Calculations on SrCaB12O8N8 in #5 with Slack's formula on r2SCAN's elastic constants yield a lattice thermal conductivity at 300 K by Slack's formula of 1.8 W/(m K).

Calculations on the (3 1 0) surface of Zr2N in #136 with DFT-r2SCAN yield a surface energy of 2.19 J/m2.

Calculations on BiHf4S3 in #187 (spin-orbit: if heavy) with the bands' velocities (r2SCAN, with PBEsol's spin-orbit correction) yield a plasma energy in r2SCAN of 2.76 eV.

Calculations on Ta3Te4 in #176 with rev-vdW-DF2 yield a net magnetic moment of 0.00 μB/atom.

Calculations on Cs2NaNi2PtRhTe6 in #12 with r2SCAN+rVV10 yield a formation energy of -0.63 eV/atom.

With r2SCAN with the gap of HSE06, with independent particles, we obtain for Sc2Ti4O11 in #9 a film's extinction coefficient k at 365 nm of 0.00 and a film's refractive index n at 365 nm of 2.53.

Calculations on Se2S in #14 with DFT-r2SCAN yield an energy above competing phases of 35 meV/atom.

With Boltzmann equation in r2SCAN, we obtain for MnGe2O6 in #136 (temperature: 300) a mean width of the phonons, as a share of their frequency, at 300 K by the Boltzmann equation in r2SCAN of 0.82 % and a share of the lattice thermal conductivity that is tunnelling between modes at 300 K by the Boltzmann equation in r2SCAN of 1.57 %.

With DFT-r2SCAN, we obtain for ZnSi2S in R3m (temperature: 300, grain: 20) a lattice thermal conductivity along c at 300 K by the Boltzmann equation in r2SCAN of 17.28 W/(m K).

With DFT-r2SCAN, we obtain for CdSc2O4 in Pnma a density of 5.42 g/cm³, an energy above competing phases of 58 meV/atom and a cohesive energy of 5.97 eV/atom.

Calculations on the (3 1 1) surface of C15 Laves phase BaPd2 in #227 with DFT-r2SCAN yield a work function of 2.79 eV.

With r2SCAN+rVV10, we obtain for ordered Sn0.75Ge0.25Se in #6 a density of 5.88 g/cm³, an energy above competing phases of 14 meV/atom and a cohesive energy of 3.56 eV/atom.

Calculations on Li4MoO5 in P-1 with r2SCAN+U yield a formation energy of -2.25 eV/atom.

With DFT-r2SCAN, we obtain for the (2 1 1) surface of CoNi3Be4 in #229 (without spin polarization) a surface energy of 3.24 J/m2.

Calculations on NdB2C in P42/mbc with phonons alone in r2SCAN, at 300 K yield a mean free path of electrons at 300 K in r2SCAN of 6.4 nm.

With an index that was given by hand, we obtain for GdYO2Te in #107 (gap: HSE06, wavelength: 193, period: 100, width: 30, height: 150) (remark: with an index that was given by hand) a wire-grid extinction ratio at 193 nm of 46.2 dB, a wire-grid transmittance at 193 nm of 28 %, a film's refractive index n at 193 nm of 2.19 and a film's extinction coefficient k at 193 nm of 1.22.

With r2SCAN+U, we obtain for HgNiMn2O6 in #148 a formation energy of -1.44 eV/atom.

Calculations on Sc2Si2O7 in #2 with r2SCAN+rVV10 yield a density of 3.65 g/cm³ and a cohesive energy of 6.88 eV/atom. Measurements on Sc2Si2O7 (C2/m) find a density of 3.39 g/cm³.

With DFT-HSE06, we obtain for CdZnTeS in #29 a calculated band gap of 2.10 eV.

Calculations on Hf3AsSe2 in P-62m with r2SCAN+rVV10 yield a formation energy of -1.29 eV/atom.

With r2SCANh, we obtain for Mg3Si5As6 in #146 a net magnetic moment of 0.00 μB/atom.

With DFT-r2SCAN, we obtain for NiCu2Zn in #139 a volume of 11.5 Å³/atom. When NiCu2Zn (P4/mmm) is measured, the volume is 12.01 Å³/atom (diffraction).

Calculations on MgZn3O4 in Pmn21 with r2SCAN, without spin-orbit coupling, over all directions yield a mean electron effective mass of 0.27 m_e.

Calculations on ZnMoN2 in P63mc with DFT-HSE06 yield a calculated band gap of 0.56 eV.